Computed values

P4TlY3Zn (space group P-43m, #215) | GGA-PBE | volume 30.3 Å³ per atom
GdNi (space group Cmcm, #63) | GGA-PBE | density of states within about 0.2 eV of the Fermi level 0.797 states/eV per atom | mean Fermi velocity 3.698 10⁵ m/s | spin polarisation near the Fermi level -1.48 % | largest spin moment on one atom 6.852 μB
Ge3Si2Sn (space group I-4m2, #119) | GGA-PBE | formation energy 0.07 eV per atom
AsB2Sb (space group P-4m2, #115), under biaxial strain of -2% in the (001) plane | r²SCAN | lowest optical phonon at the zone centre (negative if imaginary) 160.4 cm⁻¹
GeSb2STe3, sheet, -3% uniaxial strain in its plane, at right angles to a shortest lattice vector | GLLB-SC (remark: doubtful: the k-points may have missed a band edge, or a crossing of bands) | hole mass (harmonic mean over directions) 0.245 m_e
ordered W0.25Mo0.75N (space group P-3m1, #164), under uniaxial strain of -2% in the [1-100] direction | LDA | volume 9.6 Å³ per atom
BaHg (space group Pm-3m, #221) | r²SCAN (remark: without LO-TO splitting) | highest zone-center phonon 72 cm⁻¹
cubic O3W | PBE0 | calculated band gap 2.16 eV; vs measured: O3W (P21/c): band gap 2.7 eV
Fe3N4 (space group Fd-3m) | GGA-PBE (remark: doubtful: it includes the strain energy of another functional's geometry) | formation energy 0.01 eV per atom
AgBP2S6, 2D sheet, in-plane strain: +0.75%, biaxial | MACE-MPA-0 (machine-learned potential) | energy relative to the unstrained cell 0.811 meV/atom | mean in-plane stress, positive in tension 0.510 N/m
Al2O6SiZn (space group P-3m1, #164), pressure: 1.5 GPa | PBE+D3(BJ) | volume 10.1 Å³ per atom
cubic HfO2 (space group Fm-3m, #225) | MACE-MPA-0 (machine-learned potential) | elastic Debye temperature 483.7 K; vs measured: HfO2 (P21/c): Debye temperature 484 K (polycrystal, from elastic constants, from sonic-resonance elastic moduli)
Li2O7SrV2 (space group Cmcm, #63) | PBE+U | formation energy -2.56 eV per atom
ordered GeSe0.8Te0.2 (space group C2/m, #12), pressure: 0.5 GPa | GGA-PBEsol | volume 22.1 Å³ per atom
Si2Sr (space group P4_332, #212) | PET-OMat-S (machine-learned potential) | bulk modulus 59 GPa; vs measured: bulk modulus 50.3 GPa (Si2Sr type)
ordered Hf0.5Ti0.5O2 (space group P-4m2, #115) | PW91 (remark: doubtful) | electron effective mass 1.12 electron masses
TiV (space group Cmmm, #65) | MEAM (force field) | volume 15.7 Å³ per atom
MoPtSi (space group P-62m, #189), pressure: 3 GPa | r²SCAN | calculated band gap 0.00 eV
Ge2Ni5Pd3Si2 (space group P3m1, #156) | PET-OMat-S (machine-learned potential) | shear modulus (Hill average) 34.23 GPa | Young's modulus (Hill average) 94.28 GPa | elastic constant C11 246.6 GPa | elastic constant C12 179.4 GPa | elastic constant C13 115.2 GPa | elastic constant C33 100.9 GPa
BaO2RuSe (space group P4/mmm, #123), pressure: 15 GPa | GGA-PBE | lattice constant a 4.083 Å | lattice constant c 4.733 Å | density 7.353 g/cm³ | mean distance to the nearest neighbour 2.276 Å | mean distance from the Ba site to its 4 nearest neighbours 2.887 Å
In4AlP4Bi (space group Cm) | SevenNet-0 (machine-learned potential) | shear modulus (Hill average) 20.75 GPa | Young's modulus (Hill average) 54.57 GPa
Co3Pd (space group P-6m2, #187) | PET-OMat-S (machine-learned potential) | lowest optical phonon at the zone centre (negative if imaginary) 90.45 cm⁻¹
AlN4Y3 (space group P3m1, #156), in the In3AlN4 lattice | GGA-PBEsol | shear modulus (Hill average) 22.09 GPa | Young's modulus (Hill average) 63.86 GPa | elastic constant C11 230.6 GPa | elastic constant C12 165.8 GPa | elastic constant C13 178.3 GPa
GeS2Zn (space group R-3m, #166) | GGA-PBEsol | lattice constant a 3.690 Å | lattice constant c 17.77 Å | density 4.806 g/cm³ | mean distance to the nearest neighbour 2.567 Å
Mg10GeBi (space group C2), at 1.5 GPa | MACE-MPA-0 (machine-learned potential) | volume 22.1 Å³ per atom
Y2Fe2AlSb (space group Amm2) | GGA-PBEsol | formation energy -0.34 eV per atom
SrCuO2 (space group Cmcm) | GGA-PBEsol | volume 14.0 Å³ per atom
Y2Li2MgSn (space group P-6m2) | revPBE | volume 25.1 Å³ per atom
ordered InTe0.5Se0.5, 2D sheet, in-plane strain: -1%, biaxial | r²SCAN | calculated band gap 1.76 eV
ordered Hf0.5Zr0.5S2, 2D sheet, in-plane strain: +2%, biaxial | GGA-PBE | electron affinity 5.19 eV
GaIn3SSe3 (space group P3m1, #156) | PET-OMat-S+D3(BJ) (machine-learned potential) | formation energy -0.52 eV per atom
HgMg3S2Se2 (space group P3m1, #156), biaxially strained by -3% in the (11-20) plane, cell otherwise fixed | GW (G0W0 from PBE) | calculated smallest direct gap 2.056 eV